Computed values

- PtNiSi2 [No. 26], -0.75% biaxial strain parallel to (001): PET-OMat-S (machine-learned potential) energy relative to the unstrained cell 1.125 meV/atom, mean in-plane stress, positive in tension -1.774 GPa
- Ni6SbTe2 [No. 107], +2% biaxial strain parallel to (110): DFT-LDA lattice constant a 3.731 Å, lattice constant c 19.05 Å, density 9.141 g/cm³, mean distance to the nearest neighbour 2.515 Å, shortest distance from Te to its first shell of neighbours 2.465 Å, longest distance from Te to its first shell of neighbours 2.696 Å
- VMn2Tl [No. 225], keeping the VMn2Al lattice: r2SCAN meta-GGA (remark: doubtful) elastic Debye temperature 294.1 K
- ordered Hf0.5Zr0.5N [No. 59]: DFT (PBEsol) volume 12 Å³/atom
- Na3NbO8 [No. 121]: DFT (PBE) density 3.075 g/cm³, mean distance to the nearest neighbour 1.772 Å, lattice constant a 6.229 Å, lattice constant c 8.070 Å, mean distance from the Na site to its first shell of neighbours 2.757 Å
- ordered Ga0.5Al0.5Sb [No. 160]: DFT (PBE) volume 30 Å³/atom
- ordered MoSe0.5S1.5, two-dimensional structure: r²SCAN+rVV10 (remark: doubtful: it includes the strain energy of another functional's geometry) energy of formation -0.9 eV/atom
- orthorhombic MgSiN2 [Pna21], -1.2% biaxial strain in the (010) plane: DFT (PBEsol) (remark: without LO-TO splitting) top optical phonon 959 cm-1; vs measured: unstrained MgSiN2 (wurtzite-derived orthorhombic, Pna21): highest zone-centre phonon = 1026 cm⁻¹ (powder, Raman)
- Cu2ZnSnO4 [No. 164], +2.25% biaxial strain parallel to (0001): DFT-LDA net moment 0.0 μB/atom
- B2 TiRu [Pm-3m]: DFT (PBEsol) volume 14 Å³/atom; vs measured: volume = 14.47 Å³/atom (diffraction)
- Fe2AlB2 MAB phase: DFT (PBE) net moment 0.5 μB/atom; vs measured: saturation moment per atom = 0.48 μB (2 K, saturation magnetisation)
- CsCl-type CoFe: DFT (PBEsol) volume 11 Å³/atom; vs measured: volume = 11.66 Å³/atom (diffraction)
- CsW2N6 [No. 227], external pressure of 10 GPa: PW91 density of states within about 0.4 eV of the Fermi level 0.920 states/eV per atom
- Fe2Mo [No. 194], +2% biaxial strain parallel to (10-10): DFT (PBEsol) (remark: doubtful) lattice constant c 7.787 Å, density 9.556 g/cm³, mean distance to the nearest neighbour 2.410 Å, shortest distance from Fe to its first shell of neighbours 2.242 Å, longest distance from Fe to its first shell of neighbours 2.399 Å, strain normal to the (10-10) plane -1.355 %; vs measured: unstrained Fe2Mo (P63/mmc): a = 4.745, c = 7.734 Å (powder)
- HgSbNI2 [No. 38]: PBE0@PBE theoretical band gap 2.8 eV
- Zr4Ti2NbN7 [No. 166]: MACE-MPA-0 (machine-learned potential) energy of formation -1.6 eV/atom